Within r2SCAN, BAl4As4Sb (I-4m2) is found to have a volume of 22 Å^3/atom.
Within r2SCAN, Ba4SbTe2F (I4/mmm) is found to have a volume of 41 Å^3/atom.
Within r2SCAN, monoclinic YScO₄ (#8) is found to have a formation enthalpy of -3.2 eV atom⁻¹.
Within LDA+SOC, tetragonal MgMnFe₂N (#123) is found to have a DOS near E_F (about ±0.2 eV) of 0.969 states/eV per atom, a largest single-site spin moment (m_max) of 1.402 μB and a largest absolute orbital contribution to an atom's magnetic moment of 0.037 μB.
hexagonal Pd₂AgCu₂In (#187) (fixed Ni₂AgCu₂In cell) was studied in AM05, where its DOS near E_F (about ±0.2 eV) equals 0.339 states/eV per atom.
Within r2SCAN+rVV10, orthorhombic Mn₄P₂O₉ (#62) is found to have a hole effective mass m_h* harmonically averaged over directions of 2.389 m_e and a largest single-site spin moment (m_max) of 4.307 μB.
TmNiGe (P63/mmc) was studied in HISS, where its theoretical energy gap equals 0.0 eV.
Within r2SCAN+rVV10, cubic EuRu₄Sb₁₂ (#204) is found to have a net spin moment of 0.4 Bohr magnetons per atom. Measurements on EuRu4Sb12 (Im-3) find a saturation moment per atom of 0.4294 μB (1.8 K, magnetisation).
Within HSE06, hexagonal LaAlSiO (#186) (under 5 GPa) is found to have a theoretical energy gap of 1.0 eV.
orthorhombic Zn₂CdSe₃ (#36) was studied in LAK, where its electron band mass equals 0.14 m_e.
Within r2SCAN, monoclinic ordered Zr₂Te₂.₅S₀.₅ (#12) ((010)-plane biaxial strain: +3%) is found to have a maximum distance from S to its first-shell neighbors of 2.608 Å and an out-of-plane strain normal to (010) of -1.221 %.
monoclinic Zr₄MnPdP₂ (#6) was studied in LDA, where its DOS near E_F (about ±0.2 eV) equals 0.874 states/eV per atom, its spin polarization near the Fermi level equals -5.38 % and its largest single-site spin moment (m_max) equals 1.237 μB.
monoclinic NaAgIn₂Se₄ (#5) was studied in r2SCANh, where its theoretical energy gap equals 1.6 eV.
Within WC, EuPo (Fm-3m) is found to have a DOS near E_F (about ±0.2 eV) of 1.563 states/eV per atom, an average band velocity magnitude at E_F of 0.672 10⁵ m/s, a spin polarization near the Fermi level of 96.45 % and a largest single-site spin moment (m_max) of 6.817 μB.
Within r2SCAN-L, tetragonal CsLi₂Cl₃ (#115) is found to have a theoretical energy gap of 5.8 eV.
monoclinic SnV₂S₆ (#12) (in the ferromagnetic phase) was studied in OFR2 (remark: doubtful: it includes the strain energy of another functional's geometry), where its formation enthalpy equals -0.8 eV atom⁻¹.